Computed values

WC run on CuTi2SbP2 (space group Pmm2, #25) finished: electronic DOS in a window of about ±0.4 eV centered on the Fermi energy = 0.689 states/eV per atom
PBEsol run on MgScCoNi3 (space group R3m, #160) finished: electronic DOS in a window of about ±0.4 eV centered on the Fermi energy = 1.051 states/eV per atom, electron spin polarization in an energy window around EF = -26.72 %, arithmetic mean of the Voigt and Reuss shear moduli = 75.47 GPa, Young's modulus E in the Hill approximation = 193.7 GPa, ω_max(Γ) of the simulation cell = 353.6 1/cm, largest on-site spin moment = 0.696 μB
HSE06 run on La3Y3Bi3Te2Se (space group Cm, #8) finished: electronic DOS in a window of about ±0.4 eV centered on the Fermi energy = 0.389 states/eV per atom
PBEsol run on NbIn3 (space group Fmmm, #69) finished: electronic DOS in a window of about ±0.4 eV centered on the Fermi energy = 0.304 states/eV per atom, ω_max(Γ) of the simulation cell = 192.1 1/cm
PBEsol run on Ca3Ag2Zn2P4 (space group P-3m1, #164) finished: electronic DOS in a window of about ±0.4 eV centered on the Fermi energy = 0.101 states/eV per atom, arithmetic mean of the Voigt and Reuss shear moduli = 38.86 GPa, Young's modulus E in the Hill approximation = 98.62 GPa, single-crystal elastic constant C11 = 147.9 GPa, single-crystal elastic constant C12 = 68.39 GPa, single-crystal elastic constant C13 = 34.28 GPa
r²SCAN run on Ti2Rh3Au (space group P2/m, #10) finished: electronic DOS in a window of about ±0.4 eV centered on the Fermi energy = 0.624 states/eV per atom, ω_max(Γ) of the simulation cell = 289.1 1/cm
r²SCAN run on SrAuZn3 (space group Fmm2, #42) finished: electronic DOS in a window of about ±0.4 eV centered on the Fermi energy = 0.464 states/eV per atom
vdW-DF run on SrCa3Pb6Ga2 (space group R3m, #160) (remark: doubtful) finished: electronic DOS in a window of about ±0.4 eV centered on the Fermi energy = 0.559 states/eV per atom
PBEsol run on magnesium silver antimonide (MgAgSb) (space group F-43m, #216) finished: electronic DOS in a window of about ±0.4 eV centered on the Fermi energy = 0.161 states/eV per atom, arithmetic mean of the Voigt and Reuss shear moduli = 19.60 GPa, Young's modulus E in the Hill approximation = 53.60 GPa, single-crystal elastic constant C11 = 79.44 GPa, single-crystal elastic constant C12 = 61.51 GPa, single-crystal elastic constant C44 = 32.84 GPa [experiment: MgAgSb (I-4c2): Young's modulus 55 GPa (polycrystal, nanostructure, indentation)]
r²SCAN+SOC run on Ga6AsP2Sb3 (space group C2/m, #12) finished: electronic DOS in a window of about ±0.4 eV centered on the Fermi energy = 0.403 states/eV per atom
rVV10 run on WHfSe3Te (space group P3m1, #156) finished: electronic DOS in a window of about ±0.4 eV centered on the Fermi energy = 0.368 states/eV per atom, arithmetic mean of the Voigt and Reuss shear moduli = 14.12 GPa, Young's modulus E in the Hill approximation = 37.90 GPa, single-crystal elastic constant C11 = 83.66 GPa, single-crystal elastic constant C12 = 55.20 GPa, single-crystal elastic constant C13 = 13.25 GPa
r²SCAN+SOC run on V2Pt3Zn (space group P4/mmm, #123) finished: electronic DOS in a window of about ±0.4 eV centered on the Fermi energy = 0.620 states/eV per atom